First-principles data

K2TaVS6 (P4/mmm) by GGA-PBE (remark: doubtful: it includes the strain energy of another functional's geometry) → formation energy -0.84 eV per atom
trigonal BaNa2S2 (P-3m1), at the lattice parameters of BaAg2S2 by GGA-PBEsol → static dielectric constant 8.1
Fe2RuPd2Ni3 (Pmm2) by GGA-PBE → density of states within about 0.2 eV of the Fermi level 1.076 states/eV per atom, spin polarisation near the Fermi level -11.34 %, largest spin moment on one atom 3.049 μB
rhombohedral Sn2CGe (R3m) by LDA → formation energy 0.69 eV per atom
cubic MgAg2In (Fm-3m), uniaxially strained by -4.5% along [111], zero transverse strain by PBE+D3 → uniaxial stress, positive in tension -7.146 GPa
Ga5AlPSb5 (Cm) by GGA-PBE → density 4.945 g/cm³, mean distance to the nearest neighbour 2.594 Å, lattice constant a 16.02 Å, lattice constant b 4.305 Å, lattice constant c 10.28 Å, β of the conventional cell 105.9 °
hexagonal GaTaC2 (P63mc), at the lattice parameters of GaVC2 by GGA-PBEsol → lowest optical phonon at the zone centre (negative if imaginary) 42.61 cm⁻¹
monoclinic ordered In0.125Al0.875N (Cm) by MACE-MPA-0 (machine-learned potential) → formation energy -1.25 eV per atom
tetragonal Cd3S2Se (I-4m2) by MACE-MPA-0 (machine-learned potential) (remark: without LO-TO splitting) → highest zone-center phonon 258 cm⁻¹
Hf2ZrSe6, sheet by r²SCAN → ionization energy 5.79 eV
Y2NBr3 (Ibam), at 1.5 GPa by GGA-PBEsol → electron effective mass 0.96 electron masses
rhombohedral RbAsF6 (rubidium hexafluoroarsenate) (R-3) by HSE06@PBE → theoretical band gap 7.55 eV
hexagonal ordered Sn0.5Si0.5C (P63mc), -1.5% [0001] uniaxial strain by GGA-PBE → volume 13.2 Å³ per atom
rhombohedral GeGa2Te4 (R3m), (0001) in-plane biaxial strain of -0.8% by LDA (remark: doubtful) → density of states within about 0.2 eV of the Fermi level 0.228 states/eV per atom
cubic Laves phase ZrZn2, -2% [001] uniaxial strain by GGA-PBEsol → volume 15.9 Å³ per atom; vs experiment: unstrained ZrZn2 (Fd-3m): volume = 16.86 Å³/atom (diffraction)
hcp ruthenium metal (P63/mmc) by GFN1-xTB (tight binding) → volume 14.1 Å³ per atom; vs experiment: volume = 13.57 Å³/atom (diffraction)
Mg3Al2N4 (C2/c), -2.25% biaxial strain in the (010) plane, other dimensions held by GGA-PBEsol → lowest optical phonon at the zone centre (negative if imaginary) 179.7 cm⁻¹, mean electronic relative permittivity 4.816, long-wavelength refractive index (mean over directions) 2.195
L12-ordered Fe3Pt, under 9 GPa by MACE-MPA-0 (machine-learned potential) → volume 12.4 Å³ per atom; vs experiment: Fe3Pt (Pm-3m) at ambient pressure: volume = 12.97 Å³/atom (diffraction)
trigonal ordered AlAs0.5Sb0.5 (P3m1) by PBE+D4 → theoretical band gap 0.34 eV
Sb2S3 (antimony sulfide), free-standing 2D crystal, uniaxially strained by +4.8% along a shortest lattice vector by LDA → electron affinity 5.52 eV
MnFe4Co3 (Cmm2), -0.75% biaxial strain in the (001) plane by MEAM (force field) → energy relative to the unstrained cell 1.384 meV/atom, mean in-plane stress, positive in tension -2.606 GPa
AuInSn3 (Cc), -0.5% biaxial strain in the (100) plane by r²SCAN → theoretical band gap 0.00 eV
PdTa2S5Se, free-standing 2D crystal, uniaxially strained by +2% along a shortest lattice vector by PW91 → theoretical band gap 0.00 eV
rhombohedral ordered Ga0.5Al0.5Bi (R3m) by PET-OMat-S (machine-learned potential) → bulk modulus 36 GPa